DFT results

GaInAs2 in P3m1 / DFT-LDA (remark: without LO-TO splitting) / maximum zone-center phonon frequency (no LO-TO splitting): 259 cm⁻¹
LiH2N in Fddd / MACE-MPA-0+D3(BJ) (machine-learned potential) / volume per atom: 8.1 A^3/atom; vs measured: LiH2N (I-4): volume 8.15 Å³/atom (diffraction)
Mo (molybdenum) in I4/mmm / DFT-LDA / theoretical bandgap energy: 0.00 eV; vs measured: Mo (Im-3m): band gap 0 eV (a metal, no gap)
NbLiP₃O₁₀H in C2 / GGA-PBEsol / D_calc: 2.251 g cm⁻³ / average nearest-neighbour interatomic distance: 1.539 Å / unit-cell parameter a: 9.436 Å / unit-cell parameter b: 9.342 Å / c-axis lattice parameter: 6.433 Å / conventional unit cell angle β: 113.0 °
VTaCN in Pmm2 / MACE-MPA-0 (machine-learned potential) / volume per atom: 10.1 A^3/atom
intermetallic PtAu in R3̄m / PW91 / DOS within ~0.2 eV of E_F: 0.571 states/eV per atom / average Fermi velocity: 6.679 10⁵ m/s
ordered In₀.₅Al₀.₅P₀.₅Sb₀.₅ in Pmm2, [001] axis strained uniaxially by -1.2% / GGA-PBEsol / distance from Al to its farthest first-shell neighbor: 2.631 Å / mean transverse normal strain: 0.413 %
NbMo₂WSe₈ (niobium molybdenum tungsten selenide) in Pmm2, +0.75% isotropic strain within the (010) plane / rVV10 / DOS within ~0.4 eV of E_F: 0.364 states/eV per atom / E(ε) − E(0): 1.457 meV atom⁻¹ / ⟨σ_∥⟩ (tension positive): 1.381 GPa
Ga₂ScN₃ (gallium scandium nitride) in P6₃mc / AM05 / theoretical bandgap energy: 2.13 eV
ZnSiO₃ (zinc metasilicate) in Ibam, -1% isotropic strain within the (100) plane / MACE-MPA-0 (machine-learned potential) / volume per atom: 14.4 A^3/atom; vs measured: unstrained ZnSiO3 (C2/c): volume 11.05 Å³/atom (diffraction)
Sr₃FeN₃ (strontium iron nitride) in P6₃/m / GGA-PBEsol (remark: not the ground state) / volume per atom: 18.4 A^3/atom
SbAs (antimony arsenide) in R3m / r2SCAN+D3(BJ) / volume per atom: 25.5 A^3/atom; vs measured: SbAs (R-3m): volume 25.35 Å³/atom (diffraction)